First-principles data

Calculations on TlSe-type In0.5Ga0.5Se with DFT-PBE yield a volume of 26.7 Å³/atom.
With revPBE, we obtain for rocksalt TiN [Fm-3m] a volume of 9.8 Å³/atom. In experiments on it, the volume is 9.49 Å³/atom (diffraction).
Calculations on trigonal ZrHf2S6 [P-3m1] with DFT-PBE yield a volume of 20.2 Å³/atom.
With DFT-PBEsol, we obtain for orthorhombic ordered Ta0.25Nb0.75As0.25P0.75 [Pmm2] (+1.5% [100] uniaxial strain) a volume of 16.0 Å³/atom.
With DFT-PBEsol, we obtain for trigonal Zn5CdO6 [P3m1] a volume of 12.4 Å³/atom.
Calculations on In2As2AlP5 [R3m] with DFT-PBEsol yield a volume of 22.7 Å³/atom.
Calculations on trigonal S [P3121] with DFT-PBE (remark: doubtful) yield a volume of 34.0 Å³/atom. Experimentally, S (Fddd) has a volume of 25.78 Å³/atom (diffraction).
With DFT-PBE, we obtain for cubic LaBaLiTeO6 [F-43m] (pressure: 8 GPa) a volume of 12.3 Å³/atom.
With PET-OMat-S (machine-learned potential), we obtain for trigonal ordered Sc0.5In0.5N [P-3m1] a volume of 12.3 Å³/atom.
Calculations on GaAl2As2P [Cm] with PET-OMAD-S (machine-learned potential) yield a volume of 22.0 Å³/atom.
With DFT-PBEsol, we obtain for cubic SnPdAg2 [F-43m] a volume of 17.2 Å³/atom.
Calculations on hexagonal Pb3CuZr5 [P63/mcm] (-1% isotropic strain within the (0001) plane) with EAM (force field) (remark: doubtful: it relaxed to a cell whose proportions differ from the given one's by over 8%) yield a volume of 26.0 Å³/atom.
With DFT-PBEsol, we obtain for orthorhombic InScAlN3 [Imm2] a volume of 10.8 Å³/atom.
With SevenNet-l3i5 (machine-learned potential), we obtain for monoclinic ScGa2BN4 [Pm] a volume of 10.9 Å³/atom.
Calculations on quartz-type BPO4 [P3121] (+3% biaxial strain in the (0001) plane) with MACE-MPA-0 (machine-learned potential) yield a volume of 10.5 Å³/atom. As measured, unstrained BPO4 (P3121) has a volume of 9.48 Å³/atom (diffraction).
Calculations on trigonal ordered Cd0.5Hg0.5S [P3m1] (-3.6% isotropic strain within the (10-10) plane) with PET-OMAD-S (machine-learned potential) yield a volume of 24.2 Å³/atom.
Calculations on rhombohedral MgSiN2 [R3m] with vdW-DF-C09 yield a volume of 11.0 Å³/atom.
With PET-MAD-S 1.6+D3(BJ) (machine-learned potential), we obtain for trigonal ordered WS0.75Se1.25 [P3m1] (-2% isotropic strain within the (0001) plane) a volume of 19.1 Å³/atom.
Calculations on tetragonal WZrO5 [I4mm] (pressure: 4.5 GPa) with DFT-PBE yield a volume of 19.0 Å³/atom.
With DFT-PBEsol, we obtain for cubic SrAuH3 [Pm-3m] a volume of 12.0 Å³/atom.
With DFT-PBEsol, we obtain for LiAuSn2 [P-3m1] (-0.5% uniaxial strain along [0001]) a volume of 21.9 Å³/atom.
Calculations on tetragonal ordered ZnSe0.8Te0.2 [I-4m2] (-1% isotropic strain within the (100) plane) with Stillinger-Weber (force field) yield a volume of 23.7 Å³/atom.
Calculations on zinc-blende SiGe [F-43m] (-2.25% biaxial strain in the (001) plane) with Tersoff (force field) yield a volume of 20.7 Å³/atom.
With rev-vdW-DF2, we obtain for trigonal ordered TiS1.5Se0.5 [P3m1] (-0.75% isotropic strain within the (0001) plane) a volume of 19.2 Å³/atom.
Calculations on RuAl2 [I4/mmm] (+2% uniaxial strain along [100]) with DFT-PBE yield a volume of 14.1 Å³/atom.
With SevenNet-0 (machine-learned potential), we obtain for R-Nb2O5 (+1% isotropic strain within the (001) plane) a volume of 14.9 Å³/atom. Experiment gives unstrained Nb2O5 (C2/m) a volume of 14.64 Å³/atom (diffraction).
Calculations on TiO2 [Fd-3m] (at 1.5 GPa) with GFN1-xTB (tight binding) yield a volume of 20.7 Å³/atom. Experiment gives TiO2 (P42/mnm) at ambient pressure a volume of 10.41 Å³/atom (diffraction).
With PET-OMAD-S+D3(BJ) (machine-learned potential), we obtain for 2H-InCuO2 [P63/mmc] (+1.2% isotropic strain within the (0001) plane) a volume of 13.6 Å³/atom. Measurements on unstrained InCuO2 (R-3m) find a volume of 13.60 Å³/atom (diffraction).
Calculations on hexagonal FeP [P63/mmc] with DFT (LDA) yield a volume of 11.3 Å³/atom. When FeP (Pna21) is measured, the volume is 11.65 Å³/atom (diffraction).
With SevenNet-0 (machine-learned potential), we obtain for TaWMoN3 [R3] a volume of 10.7 Å³/atom.
Calculations on hexagonal ordered Ta0.5Nb0.5C [P-6] (pressure: 8 GPa) with DFT-PBE yield a volume of 11.8 Å³/atom.
Calculations on rhombohedral AlYO3 [R-3c] with AM05 yield a volume of 10.1 Å³/atom. As measured, AlYO3 (P63/mmc) has a volume of 12.34 Å³/atom (diffraction).